First-principles data

compound & space group & system & functional & remark & result & lab value \\
\hline
Ga$_{5}$N$_{2}$PAs$_{2}$ & No. 160 & - & DFT (r2SCAN) & - & lowest optical phonon at the zone centre (negative if imaginary) 52.95 cm⁻¹ & - \\
BAl6P6As & R3m & - & DFT-PBEsol & - & theoretical smallest direct gap 0.615 eV & - \\
Y2CrN & R-3m & +3% biaxial strain in the (0001) plane, other dimensions held & DFT (LDA) & - & density of states within about 0.2 eV of the Fermi level 1.068 states/eV per atom; mean Fermi velocity 2.027 10⁵ m/s; spin polarisation near the Fermi level -15.50 %; largest spin moment on one atom 3.671 μB & - \\
B$_{2}$AsSb & No. 115 & +3% shear strain between [100] and [001] & GLLB-SC & - & theoretical smallest direct gap 1.196 eV & - \\
Rb$_{2}$Sc$_{2}$F$_{4}$Br$_{3}$Cl & No. 107 & - & DFT (r2SCAN) & - & volume 24.8 Å³ per atom & - \\
KTlPb2Cl6 & R3 & - & DFT-PBEsol & - & hole mass (harmonic mean over directions) 0.496 m_e; shear modulus (Hill average) 5.59 GPa; Young's modulus (Hill average) 15.46 GPa; elastic constant C11 34.14 GPa; elastic constant C12 23.48 GPa & - \\
NaFeI4 & I-4 & - & TASK & - & net magnetic moment 0.00 μB per atom & - \\
Hf$_{3}$Pt$_{2}$SSe$_{9}$ & No. 156 & on the lattice of Hf3Zr2SSe9 & hybrid DFT (HSE06) & - & theoretical band gap 1.06 eV & - \\
W$_{3}$VSi$_{2}$C$_{6}$ & No. 156 & at 5 GPa & DFT-PBEsol & - & lowest optical phonon at the zone centre (negative if imaginary) 26.54 cm⁻¹ & - \\
AsNS2F6 & C2/m & - & HSE06+D3(BJ) & - & theoretical smallest direct gap 3.439 eV & - \\
tetragonal yttrium dicarbide & - & +1% biaxial strain in the (001) plane & SOGGA & - & volume 13.6 Å³ per atom & unstrained YC2 (I4/mmm): volume 13.95 Å³/atom (diffraction) \\
Cu$_{3}$TaS$_{4}$ (copper tantalum sulfide) & No. 215 & - & DFT (r2SCAN) & - & volume 18.6 Å³ per atom & - \\
TiMoRu$_{3}$Ir$_{3}$ & No. 99 & - & WC & - & density of states within about 0.2 eV of the Fermi level 0.824 states/eV per atom & - \\
Al$_{2}$PN & No. 123 & - & DFT (r2SCAN) & - & density of states within about 0.4 eV of the Fermi level 0.145 states/eV per atom; highest zone-centre vibration of the computed cell 552.7 cm⁻¹ & - \\
In$_{3}$P$_{2}$N & No. 119 & - & hybrid DFT (HSE06) & - & theoretical band gap 0.34 eV & - \\
Cd$_{4}$Al & No. 71 & on the lattice of Mg4Al & WC & - & density of states within about 0.2 eV of the Fermi level 0.354 states/eV per atom & - \\
SmBi$_{2}$O$_{4}$Cl & No. 123 & - & PBEsol+D3(BJ)+U & doubtful: the cell isn't fully relaxed & density of states within about 0.2 eV of the Fermi level 0.487 states/eV per atom; spin polarisation near the Fermi level 100 %; largest spin moment on one atom 5.020 μB & - \\
SiGe$_{4}$C & No. 119 & at 3 GPa & mBEEF & - & volume 17.7 Å³ per atom & - \\
BaBiO2I & I4mm & - & DFT (r2SCAN) & - & volume 24.8 Å³ per atom & BaBiO2I (Cmcm): volume 24.69 Å³/atom (diffraction) \\
FeB & Cmcm & - & HSE12s & doubtful & volume 9.0 Å³ per atom & FeB (Pnma): volume 8.23 Å³/atom (300 K, diffraction) \\
AlAsS$_{3}$Se & No. 1 & - & DD-RSH-CAM & - & theoretical band gap 2.96 eV & - \\
B$_{2}$NP & No. 160 & +4.5% biaxial strain in the (10-10) plane, other dimensions held & GW (G0W0 from HSE06) & - & theoretical band gap 1.20 eV & - \\
Sr$_{2}$PdAg & No. 160 & - & vdW-DF-cx & - & formation energy -0.32 eV per atom & - \\
ordered Y$_{3}$CuAl$_{0.5}$In$_{1.5}$ & No. 107 & - & hybrid DFT (HSE06) & - & formation energy -0.48 eV per atom & - \\